First-principles data

Task: estimate the HSEsol result for a sheet of Mo4Se7S [R3m] (1 layer).
Answer: computed band gap 2.0 eV

Task: estimate the DFT (LDA) result for Ga substituting for Ca in scheelite-type CaMoO4 [I41/a] (1 in 4).
Answer: computed widest gap near the Fermi level 2.023 eV and computed gap between filled and empty levels 0.079 eV
As measured, undoped CaMoO4 (tetragonal scheelite, I41/a) has a band gap of 4.5 eV (single crystal, optical absorption).

Task: estimate the DFT (PBEsol) result for nickel monoboride [Pnma].
Answer: bulk modulus 282 GPa

Q: What does BEEF-vdW give for Fe3As [P6_3/mmc] (remark: doubtful: it includes the strain energy of another functional's geometry)?
A: The energy of formation is 0.0 eV per atom.